Computed values

At the HSE06 hybrid DFT level, a Ni substitutional on Ru (Ni_Ru) in L12 NbRu₃ [Pm3̄m] (substituted fraction x = 1/24) shows an average DOS within approximately ±0.4 eV of the Fermi level of 0.805 states/eV per atom.

According to AM05, CuFeCoSnGe [Pmma] has an average DOS within approximately ±0.4 eV of the Fermi level of 0.743 states/eV per atom, a near-E_F spin polarization of -18.65 % and a highest spin moment of any atom of 1.371 Bohr magnetons.

At the SCAN+rVV10 level, CuAl2-type FeGe₂ shows an average DOS within approximately ±0.4 eV of the Fermi level of 0.397 states/eV per atom, a near-E_F spin polarization of -6.82 % and a highest spin moment of any atom of 1.660 Bohr magnetons. In experiments on it, the ordered moment is 1.2 μB (for Fe).

At the DFT (PBEsol) level, an Ir substitutional on Ti (Ir_Ti) in Ti₂Ag [I4/mmm] (substituted fraction x = 1/18) shows an average DOS within approximately ±0.4 eV of the Fermi level of 0.874 states/eV per atom.

At the SOGGA level, the neutral Ir vacancy (V_Ir) in SrIrIn₂Ga₂ [Pmma] (supercell of 24 atoms) shows an average DOS within approximately ±0.4 eV of the Fermi level of 0.321 states/eV per atom.

According to DFT-LDA, neutral O at an interstitial site (Oᵢ) in Mg₅Ta₃N₈ [R3̄m] (supercell of 32 atoms) has an average DOS within approximately ±0.4 eV of the Fermi level of 0.152 states/eV per atom.

According to HSEsol, YbCoNiSi₂ [F222] (remark: doubtful) has an average DOS within approximately ±0.4 eV of the Fermi level of 0.434 states/eV per atom.

According to HSE06 hybrid DFT, a neutral W vacancy in TiNbW2Al12 [Pmmm] (32-atom cell) has an average DOS within approximately ±0.4 eV of the Fermi level of 0.191 states/eV per atom.

At the HSE06 hybrid DFT level, a neutral Al vacancy (next to 8 Al and 4 Ti) in TiAgAl2 [P4mm] (32-atom cell) shows an average DOS within approximately ±0.4 eV of the Fermi level of 0.471 states/eV per atom.

According to HISS, a La substitutional on Ti (La_Ti) (7-fold site) in Ti₅Se₄ [I4/m] (6.67% La doping) has an average DOS within approximately ±0.4 eV of the Fermi level of 0.353 states/eV per atom.

At the DFT (PBEsol) level, a neutral Sr-on-La antisite in Sr2Ca4La [P3m1] (28-atom cell) shows an average DOS within approximately ±0.4 eV of the Fermi level of 1.432 states/eV per atom.

According to AM05, WPt₆Ag [P4/mmm] has an average DOS within approximately ±0.4 eV of the Fermi level of 0.718 states/eV per atom.